Q: What does DFT (PBEsol) give for L10 NiPt (space group P4/mmm)?
A: The cell volume per atom is 12.8 A^3/atom.

Q: What does DFT (PBEsol) give for Ga4AsPSb2 (space group I-4)?
A: The harmonic mean of the directional hole effective masses is 0.079 m_0, the Voigt–Reuss–Hill shear modulus is 38.58 GPa, the VRH Young's modulus is 96.07 GPa, the maximum zone-centre phonon frequency ω_max of the modelled cell is 339.8 cm-1, the energy relative to the composition-weighted average of Ga2AsSb and Ga2PSb in their I-42d forms is 1.080 meV/atom and the Poisson's ratio ν_H in the Hill approximation is 0.245.

Task: estimate the hybrid DFT (HSE06) result for LuCoH6 (space group R-3m) (+2.25% isotropic strain within the (0001) plane).
Answer: computed energy band gap 2.34 eV

Q: What does DFT (PBEsol) give for BeHg2Zn2S5 (space group R3m) (remark: doubtful)?
A: The mean electronic dielectric constant ε_∞ is 7.575, the average κ_L at 300 K is 2.002 W m⁻¹ K⁻¹, the κ_lat ⊥ c at 300 K is 2.702 W m⁻¹ K⁻¹, the lattice thermal conductivity in the c direction at 300 K is 0.600 W m⁻¹ K⁻¹, the lattice thermal conductivity (κ_xx + κ_yy + κ_zz)/3 at 300 K with one isotope per element is 2.047 W m⁻¹ K⁻¹ and the polarization-averaged long-wavelength refractive index is 2.752.

Task: estimate the DFT (r2SCAN) result for Ba2SeH2 (space group I4/mmm) (+0.5% isotropic strain within the (100) plane).
Answer: cell volume per atom 24.5 A^3/atom

Q: What does PET-MAD-S 1.6 (machine-learned potential) give for NiPtCu8 (space group P4/m) (-0.8% isotropic strain within the (001) plane)?
A: The E_strain is 0.837 meV/atom and the mean in-plane normal stress in the tension-positive convention is -1.466 GPa.

Q: What does MGGAC give for CsLiZnF6 (space group P312) (shear strain of +1.5% between the [11-20] and [1-100] directions)?
A: The DOS within ~0.2 eV of E_F is 1.125 states/eV per atom.

Task: estimate the DD-r2SCANH result for LiLu2TaO6 (space group P2_1/c).
Answer: computed energy band gap 6.91 eV

Task: estimate the rMS-RPBEl result for Rb2PtC2 (space group P-3m1).
Answer: computed minimum direct band gap 1.097 eV

Q: What does PET-OMAD-S (machine-learned potential) give for CuInPbTe3Se (space group P1) (at the lattice parameters of CuInSnTe3Se) (remark: without LO-TO splitting)?
A: The highest Γ-point phonon frequency is 204 cm-1.

Task: estimate the DFT (PBEsol) result for 2H delafossite YCuO2 (+0.5% isotropic strain within the (0001) plane).
Answer: computed energy band gap 2.61 eV
In experiments on unstrained YCuO2 (phase not stated), the optical gap is 3.5 eV.

Q: What does MACE-MPA-0 (machine-learned potential) give for ordered Sr0.5Ca0.5O2 (space group C2) (remark: without LO-TO splitting)?
A: The highest Γ-point phonon frequency is 811 cm-1.

Task: estimate the rVV10 result for In3Te4 (space group R-3m).
Answer: cell parameter a 4.385 Å, lattice constant c 40.85 Å, mass per unit volume 6.260 g/cm3, mean NN distance 3.008 Å, d_min(Te–first shell) 2.940 Å and longest Te bond length in the first coordination shell 3.280 Å
Experimentally, In3Te4 (R-3m) has a = 4.27, c = 40.9 Å (hR7).

Task: estimate the BEEF-vdW result for Lu2ZnC (space group P6_3/mmc).
Answer: computed energy band gap 0.00 eV

Q: What does r2SCAN+D4 give for BaSrAg2Ga6 (space group Amm2)?
A: The DOS within ~0.4 eV of E_F is 0.356 states/eV per atom and the energy relative to the composition-weighted average of BaAgGa3 and SrAgGa3 in their I4mm forms is 0.722 meV/atom.

Q: What does DFT (PBEsol) give for CdZn4Se4Te (space group Imm2)?
A: The bulk elastic modulus is 59 GPa.

Task: estimate the rMS-RPBEl result for ScPt2Pb (space group Fm-3m).
Answer: cell volume per atom 18.7 A^3/atom

Task: estimate the DFT (PBEsol) result for zinc blende cadmium selenide (space group F-43m).
Answer: effective mass of electrons 0.05 m_0
Measurements on CdSe (F-43m) find an electron mass of 0.119 m_e (film, doped, 10.5 nm, 4.2 K, cyclotron resonance).

Task: estimate the PBEsol+D3 result for Cs2SrCdCl6 (space group Fm-3m) (+1.6% isotropic strain within the (110) plane).
Answer: cell volume per atom 31.5 A^3/atom

Task: estimate the hybrid DFT (HSE06) result for Ir2Si (space group P-62m).
Answer: cell volume per atom 13.7 A^3/atom

Q: What does DD-RSH-CAM give for Föppl-structure lithium peroxide?
A: The computed energy band gap is 7.00 eV.
Measurements on it find an optical gap of 3.0 eV (powder, 295 K, UV/Vis diffuse reflectance).

Q: What does DFT (PBEsol) give for Sc2SnS (space group R-3m)?
A: The DOS within ~0.2 eV of E_F is 0.593 states/eV per atom and the average Fermi velocity is 3.704 10⁵ m/s.

Task: estimate the hybrid DFT (HSE06) result for Si2Ge3C (space group Imm2) (-0.5% isotropic strain within the (001) plane) (remark: doubtful).
Answer: computed minimum direct band gap 0.652 eV

Q: What does RPA@r2SCAN give for CaRu2As2 (space group I4/mmm)?
A: The formation energy is -0.64 eV atom⁻¹.